{"compound": "monoclinic C₆H₂₄B₂CrN₂", "space_group": "C2/c, No. 15", "experiment": "volume 8.41 Å³/atom (diffraction)", "method": "r²SCAN+rVV10", "volume [Å³/atom]": 8}
{"compound": "orthorhombic Y₂(CO₃)₂(C₂O₄)·2H₂O", "space_group": "Cmcm, No. 63", "method": "r²SCAN+rVV10", "electron effective mass [m_e]": 9.90}
{"compound": "monoclinic Na₂BiScS₄", "space_group": "P2/m, No. 10", "method": "DFT-r2SCAN", "quadrupole coupling size (Sc) [MHz]": 3.82, "highest NQR line (Sc) [MHz]": 0.806}
{"compound": "monoclinic CsNaMn₂Br₆", "space_group": "C2/c, No. 15", "method": "r²SCAN+U+rVV10", "quadrupole coupling size (Na) [MHz]": 0.567, "highest NQR line (Na) [MHz]": 0.315, "field gradient Vzz (Mn) [×10²¹ V/m²]": 3.37, "field gradient's asymmetry (Mn)": 0.90, "quadrupole coupling size (Mn) [MHz]": 26.9, "highest NQR line (Mn) [MHz]": 7.22}
{"compound": "rhombohedral Mg₂ZrCo₉", "space_group": "R3̄m, No. 166", "method": "DFT-r2SCAN", "field gradient Vzz (Mg) [×10²¹ V/m²]": 0.05, "field gradient's asymmetry (Mg)": 0.00, "quadrupole coupling size (Mg) [MHz]": 0.260, "highest NQR line (Mg) [MHz]": 0.078, "field gradient Vzz (Zr) [×10²¹ V/m²]": 9.27, "field gradient's asymmetry (Zr)": 0.00}
{"compound": "C9H9CrNO7", "space_group": "Cc", "method": "r²SCAN+rVV10", "electron mass (along c) [m_e]": 1.7, "electron mass (along b) [m_e]": 15, "electron mass (normal to the bc plane) [m_e]": 22}
{"compound": "orthorhombic SrAgZn", "space_group": "Imm2, No. 44", "method": "DFT-r2SCAN", "field gradient Vzz (Ag) [×10²¹ V/m²]": 4.46, "field gradient's asymmetry (Ag)": 0.08, "field gradient Vzz (Zn) [×10²¹ V/m²]": 0.74, "field gradient's asymmetry (Zn)": 0.18, "quadrupole coupling size (Zn) [MHz]": 2.18, "highest NQR line (Zn) [MHz]": 0.650}
{"compound": "La2Cu3Ga", "space_group": "Pmm2", "method": "DFT-r2SCAN", "nearest neighbours (Cu–Ga) [Å]": 2.50, "nearest neighbours (Cu–Cu) [Å]": 2.53, "nearest neighbours (La–Cu) [Å]": 3.14}
{"compound": "La2SiTe", "space_group": "R-3m", "method": "r²SCAN+rVV10", "states at the Fermi level per eV per atom of its element (La 5d)": 0.079, "states at the Fermi level per eV per atom of its element (La 4f)": 0.021, "states at the Fermi level per eV per atom of its element (Si 3p)": 0.16, "states at the Fermi level per eV per atom of its element (Te 5s)": 0.00, "states at the Fermi level per eV per atom of its element (Te 5p)": 0.046}
{"compound": "orthorhombic CaCu₂ZnGa", "space_group": "Imm2, No. 44", "method": "DFT-r2SCAN", "absorption of a small sphere in water (400 to 700 nm) [μm²/μm³]": 24, "absorption of a small sphere in water (700 to 1350 nm) [μm²/μm³]": 3.6}
{"compound": "monoclinic CsLiCrTe₃", "space_group": "P2₁/m, No. 11", "method": "r²SCAN+rVV10", "states at Fermi level with spin-orbit coupling [per eV per atom]": 0.26}
{"compound": "Ti(SeO3)2", "space_group": "R3", "method": "r²SCAN+rVV10 shifted to the HSE06 gap", "onset of direct absorption at 1 per μm [eV]": 4.15, "computed onset above band gap [eV]": 0.36, "onset of direct absorption at 10 per μm [eV]": 4.40, "direct absorption at 589 nm [per μm]": 0.00, "efficiency of an ideal solar cell 0.5 μm thick by direct absorption [%]": 0.0}